WNa₃N₃ [Cc, no. 9]; DFT-PBE; distance from sodium to the closest atom in its first coordination shell 2.362 Å; longest Na bond length in the first coordination shell 2.709 Å
Nb₂PbO₆ [R3, no. 146], +1% biaxial strain in the (0001) plane; HSE06@PBE; calculated smallest valence-to-conduction band gap at the same k-point 4.553 eV
face-centered cubic Ni; rev-vdW-DF2; cell volume per atom 10.7 Å^3/atom; vs lab value: volume = 10.94 Å³/atom (diffraction)
NiZnSn2 [P-3m1], -1% biaxial strain in the (11-20) plane; DFT-PBEsol; strain along the (112̄0) plane normal 0.945 %
PbSe [Pm-3m]; rev-vdW-DF2; ΔE relative to the B1 phase 209.0 meV/atom
CaB₂SnO₆ [R3̄, no. 148], at 3 GPa; DFT-PBEsol; cell parameter a 4.856 Å; c-axis lattice parameter 15.81 Å; mass per unit volume 4.265 g/cm^3; avg. NN distance rNN 1.542 Å; vs lab value: CaB2SnO6 (nordenskioldine, R-3) at ambient pressure: a = 4.85 Å; CaB2SnO6 (nordenskiöldine, dolomite type, R-3) at ambient pressure: density = 4.2 g/cm³ (natural mineral)
diamond cubic Sn; optB88-vdW (remark: doubtful); DOS within ~0.2 eV of EF 0.085 states/eV per atom
ReWSe₂Te₂ [P3m1, no. 156]; r2SCAN+rVV10; DOS within ~0.2 eV of EF 0.586 states/eV per atom
Ga4As3P [Cm]; r2SCAN+D3(BJ); cell volume per atom 22.0 Å^3/atom
cubic perovskite SrNbO3 [Pm-3m], -0.75% biaxial strain in the (001) plane; DFT-PBE; cell volume per atom 13.2 Å^3/atom; vs lab value: unstrained SrNbO3 (Pnma): volume = 13.07 Å³/atom (diffraction)
NaSb [P2₁/c, no. 14], -2.4% biaxial strain in the (100) plane; r2SCAN+rVV10; electron band mass 0.28 mₑ
Mn₂P₂O₇ [P2₁/c, no. 14]; DFT-PBEsol (remark: not the ground state); maximum local spin moment 4.392 μ_B
TiSiO₄ [Cmmm, no. 65]; DFT-PBE (remark: doubtful); wavenumber of the lowest-lying optical phonon at the Brillouin zone centre (negative if imaginary) 25.90 cm⁻¹; mean electronic dielectric constant ε∞ 5.748
Zr3SiO8 [Amm2], on the lattice of Zr3TiO8; DFT-r2SCAN (remark: doubtful); electron band mass 1.33 mₑ
L10 PtFe, -0.8% biaxial strain in the (001) plane; DFT-r2SCAN; calculated band gap Eg 0.00 eV
ordered Ga₀.₅Al₀.₅N [P3m1, no. 156], P3m1 order with 25% unlike pairs; PET-MAD-S 1.6 (machine-learned potential); cell volume per atom 10.9 Å^3/atom
B₄AlSb₅ [Imm2, no. 44]; PET-OMAD-S (machine-learned potential); cell volume per atom 19.7 Å^3/atom
NiPtGeSi [Pm, no. 6]; DFT (LDA); cell parameter a 5.411 Å; b-axis lattice constant 3.460 Å; c-axis lattice parameter 5.835 Å; mass per unit volume 10.78 g/cm^3; avg. NN distance rNN 2.334 Å; conventional unit-cell parameter β 90.47 deg
Ni₃IrGe₂Si₂ [Pm, no. 6], +3% biaxial strain in the (001) plane; DFT-PBE; DOS within ~0.2 eV of EF 0.321 states/eV per atom; strain-induced change in total energy 17.19 meV/atom; average of the two in-plane principal stresses (tension taken as positive) 6.471 GPa
Ni₂Pt₃Ge₂Si₃ [Cmmm, no. 65], at 4 GPa; PBE+D3(BJ); DOS within ~0.2 eV of EF 0.411 states/eV per atom
SnPbSb₂ [R3m, no. 160]; MACE-MPA-0 (machine-learned potential) (remark: without LO-TO splitting); ω_max(Γ) 108 cm⁻¹
elpasolite BiNaCs₂F₆; DFT-PBE (remark: without LO-TO splitting); ω_max(Γ) 426 cm⁻¹
Al3GaAs4 [R3m]; PET-MAD-S 1.6 (machine-learned potential); formation enthalpy -0.57 eV per atom
MgIn2GeO6 [P-6m2], at 2 GPa; HSE06@PBE; calculated band gap Eg 1.54 eV
Zr₄CN₃ [Pm3̄m, no. 221]; DFT-PBEsol; DOS within ~0.2 eV of EF 0.298 states/eV per atom; G_VRH 166.3 GPa; Young's modulus (Voigt–Reuss–Hill average) 411.8 GPa; elastic tensor component C11 548.6 GPa; elastic tensor component C12 119.0 GPa; elastic tensor component C44 140.0 GPa
Ni₈PtCoFe₂ [Amm2, no. 38], -3.6% uniaxial strain along [001]; EAM (force field); strain-induced change in total energy 10.86 meV/atom; uniaxial stress (+ tensile, − compressive) -9.252 GPa
WMoS4 [Cm]; GLLB-SC (remark: doubtful); electron band mass 0.60 mₑ
tetragonal perovskite TiBaO₃; DFT-HSE06; calculated band gap Eg 3.16 eV; vs lab value: band gap = 3.2 eV
WPtS4 [R3m]; DFT-PBE; DOS within ~0.2 eV of EF 0.471 states/eV per atom
GeSe, 2D slab; HSE06@PBE; E_vac − E_CBM 3.14 eV
Ru3Pt2 [P-3m1]; DFT-PBEsol (remark: doubtful: it includes the strain energy of another functional's geometry); formation enthalpy 0.76 eV per atom
Sn2SeTe [R-3m]; MACE-MPA-0 (machine-learned potential); formation enthalpy -0.37 eV per atom